DFT results

CdZnS$_{2}$ in P$\bar{4}$m2 by PBEsol → volume 21.9 Å³/atom
MoPt in Pmma, +2.25% biaxial strain in the (010) plane by r2SCAN → volume 15.6 Å³/atom
PtCu in Pmmn by PET-OMAD-S (machine-learned potential) → volume 13.4 Å³/atom
rock-salt hafnium nitride in Fm$\bar{3}$m, at a pressure of 4.5 GPa by PBE → volume 11.5 Å³/atom; vs measured: HfN (Fm-3m) at ambient pressure: volume = 11.53 Å³/atom (diffraction)
rock-salt tantalum carbide, at a pressure of 8 GPa by r2SCAN → volume 10.9 Å³/atom; vs measured: TaC (Fm-3m) at ambient pressure: volume = 11.04 Å³/atom (diffraction)
hcp Ag in P63/mmc by GFN1-xTB (tight binding) → volume 18.9 Å³/atom; vs measured: volume = 17.81 Å³/atom (diffraction)
Pd3Rh in Pm-3m by PET-OMAD-S (machine-learned potential) → volume 14.3 Å³/atom
Zn$_{2}$STe in R3m by PBEsol → volume 23.4 Å³/atom
B2NAs in P-4m2 by PBEsol → volume 9.5 Å³/atom
NiCuAl in P3m1 by LDA → volume 11.7 Å³/atom
TlBiSe$_{2}$ (thallium bismuth selenide) in R$\bar{3}$m by optB88-vdW → volume 31.0 Å³/atom
TiNbRu$_{2}$ in P4/mmm by MACE-MPA-0 (machine-learned potential) → volume 15.3 Å³/atom
AlB2-type zirconium diboride, at a pressure of 2.5 GPa by PBEsol → volume 10.0 Å³/atom; vs measured: ZrB2 (P6/mmm) at ambient pressure: volume = 10.18 Å³/atom (diffraction)
RuCoNiAl$_{3}$ in P4mm by PBE → volume 12.5 Å³/atom
AgPt in P4/mmm by optB88-vdW → volume 16.8 Å³/atom
hexagonal sodium antimonide, biaxially strained by +1% in the (0001) plane by r2SCAN → volume 29.6 Å³/atom; vs measured: unstrained Na3Sb (P63/mmc): volume = 29.48 Å³/atom (diffraction)
AlNbC$_{2}$ in P3m1 by r2SCAN → volume 12.5 Å³/atom
zinc-blende cadmium sulphide in F$\bar{4}$3m, biaxially strained by -0.75% in the (111) plane by PBEsol → volume 24.6 Å³/atom; vs measured: unstrained CdS (F-43m): volume = 24.81 Å³/atom (diffraction)
MgSc in R$\bar{3}$m by LDA → volume 21.7 Å³/atom
hexagonal-diamond Ge in P63/mmc by r2SCAN → volume 22.9 Å³/atom; vs measured: Ge (Fd-3m): volume = 22.64 Å³/atom (298 K, diffraction)
zinc-blende BeSe in F-43m, at 12 GPa by GFN1-xTB (tight binding) → volume 15.3 Å³/atom
LaPb$_{3}$ in Pm$\bar{3}$m by r2SCAN+D3(BJ) → volume 29.6 Å³/atom; vs measured: volume = 29.52 Å³/atom (diffraction)
GeSi$_{3}$ in P3m1, biaxially strained by -0.8% in the (0001) plane by GFN1-xTB (tight binding) → volume 22.3 Å³/atom
zinc-blende BP in F-43m by PBE → volume 11.7 Å³/atom; vs measured: volume = 11.68 Å³/atom (diffraction)
HfSi$_{2}$ (hafnium disilicide) in Fddd by PBE → volume 16.3 Å³/atom; vs measured: HfSi2 (Cmcm): volume = 16.23 Å³/atom (diffraction)
Cu$_{3}$AlGa$_{2}$O$_{6}$ in C2/m by LDA → volume 10.3 Å³/atom
WSiC2 in P-4m2 by LDA → volume 11.4 Å³/atom
MoAg in Pmma by PW91 → volume 16.6 Å³/atom
TiCoAg$_{2}$ in P4mm by PBEsol → volume 14.9 Å³/atom
rutile tin dioxide in P4$_{2}$/mnm, biaxially strained by +0.75% in the (001) plane by PET-MAD-S 1.6 (machine-learned potential) → volume 12.2 Å³/atom; vs measured: unstrained SnO2 (P42/mnm): volume = 11.97 Å³/atom (diffraction)
PbGaGeH in P3m1 by MACE-MPA-0 (machine-learned potential) → volume 20.2 Å³/atom
scheelite-type NaO$_{4}$I by PET-OMAD-S (machine-learned potential) → volume 14.4 Å³/atom; vs measured: volume = 14.18 Å³/atom (diffraction)